Compound; Symmetry; Case; Method; Remark; Volume [Å³ per atom]; expt.
Ir5Pd; Pm, monoclinic; at 4 GPa; PBEsol; -; 14; -
CoNi3; P-6m2, hexagonal; +0.5% biaxial strain in the (0001) plane; N12; -; 10; -
ordered TaVSi2As1.5P0.5; I4mm, tetragonal; -; MS1; -; 15; -
ScRh5Sb; P4/mmm, tetragonal; -; PBEsol+SOC; -; 16; -
Hf3ScP4; P3m1, trigonal; -; BEEF-vdW; -; 18; -
Ti5V2; R-3m, rhombohedral; -; PET-OMat-S (machine-learned potential); -; 16; -
4H-Si; P6_3/mmc, hexagonal; -; PET-OMat-S (machine-learned potential); -; 20; Si (Fd-3m): volume 20.02 Å³/atom (diffraction)
Mn4Ni5; I4/mmm, tetragonal; +1.5% biaxial strain in the (001) plane; PBEsol; not the ground state; 11; -
Al3MoC4; R-3m; -; PBEsol; -; 10; -
ZnSnGePAs; P1; -; r²SCAN+rVV10; -; 22; -
ordered Hf0.75Zr0.25O2; I-42m, tetragonal; -; r2SCAN; -; 11; -
rock-salt YC; -; -; HISS+SOC; -; 16; -
KVN2; Fd-3m, cubic; -; HSE06; -; 17; -
N; P6_3/mmc, hexagonal; at 1 GPa; LDA; -; 16; -
In2GaAs3; C2/m; -; r2SCAN; -; 23; -
YCuSnS3; P2_1/m, monoclinic; +1.5% biaxial strain in the (001) plane; PET-OMAD-S (machine-learned potential); -; 21; -